Calculated properties

Compound  Space group  System  Functional  Remark  Calculated smallest direct gap [eV]  expt.
NbTaO<sub>5</sub>  Pmn2<sub>1</sub>  [010] axis strained uniaxially by -1%  LDA  -  2.437  -
BiSbSeTe<sub>2</sub>  Pm  [010]–[100] shear strain: +1.5%  PBEsol+D3  doubtful: the gap is so narrow that the bands may be crossed or inverted  0.109  -
cubic ZrO2  Fm-3m  -  HSE06@PBE  -  5.661  ZrO2 (monoclinic, P21/c): smallest direct gap = 5.3 eV (electron energy loss spectroscopy)
ordered Ga<sub>0.625</sub>Al<sub>0.375</sub>N  Cm  -2.4% isotropic strain within the (001) plane  HSE06@PBE  -  3.975  -
ordered RbBr<sub>0.5</sub>Cl<sub>0.5</sub>  P4/mmm  -  GW (G0W0@LDA)  -  6.826  -
BiSb<sub>3</sub>S<sub>6</sub>  -  two-dimensional crystal, biaxial strain ε<sub>∥</sub> = +0.8%  HSE06  -  1.495  -
ordered MgS<sub>0.5</sub>Se<sub>0.5</sub>  R-3m  -2.4% isotropic strain within the (11-20) plane  HSE06@PBE  -  3.833  -
θ-Al2O3  C2/m  -  HSE06@PBE  -  6.794  Al2O3 (α, R-3c): band gap = 8.8 eV (direct)
KLuHf2O6  Amm2  at 15 GPa  B3LYP  -  6.527  -
GeSb<sub>2</sub>Te<sub>4</sub>  -  two-dimensional crystal, biaxial strain ε<sub>∥</sub> = +3%  PBEsol  doubtful: the gap is so narrow that the bands may be crossed or inverted  0.385  -
ordered Sn<sub>0.25</sub>Si<sub>0.75</sub>O<sub>2</sub>  P3m1  -  revPBE  -  3.341  -
Hf<sub>2</sub>ZrBa<sub>3</sub>O<sub>9</sub>  P4/mmm  -  HSE06@PBE  -  5.419  -
Zr<sub>2</sub>GeSiO<sub>8</sub>  I-4  +1.6% axial strain along [100] at fixed cross-section  PBE  -  3.998  -
Zn<sub>3</sub>Cd<sub>2</sub>SeTe<sub>4</sub>  R3m  at a pressure of 0.5 GPa  rev-vdW-DF2  doubtful: the cell isn't fully relaxed  0.359  -
GaInCdO<sub>4</sub>  R3m  -  PBEsol  -  0.645  -
YTeCl  P6<sub>3</sub>mc  with the lattice vectors of BiTeCl  PBE+D3(BJ)  -  2.112  -
ordered AlSb<sub>0.5</sub>As<sub>0.5</sub>  P3m1  -  HSE06  -  0.973  -
AlIn<sub>2</sub>P<sub>3</sub>  P3m1  +2% isotropic strain within the (11-20) plane  GW (G0W0@PBE)  -  1.313  -
Sr2HfSnO6  C2/m  at 4 GPa  HSE06@PBE  -  6.308  -
CdMgSSe  P3m1  -  PBE0@PBE  -  3.369  -
SnZrPb<sub>2</sub>O<sub>6</sub>  R3m  -  r2SCAN  -  3.416  -
Ge3N4  P31c  -  PBE0@PBE  -  4.723  -
thortveitite-type In2Ge2O7  C2/m  at 12 GPa  HSE06@PBE  -  4.029  In2Ge2O7 (C2/m) at ambient pressure: band gap = 4.43 eV
Lu2Si2O7  C2/m  on the lattice of Sc2Si2O7  B3LYP  -  7.158  unstrained Lu2Si2O7 (C2/m): optical gap = 7.15 eV (10 K, exciton peak in synchrotron VUV luminescence excitation)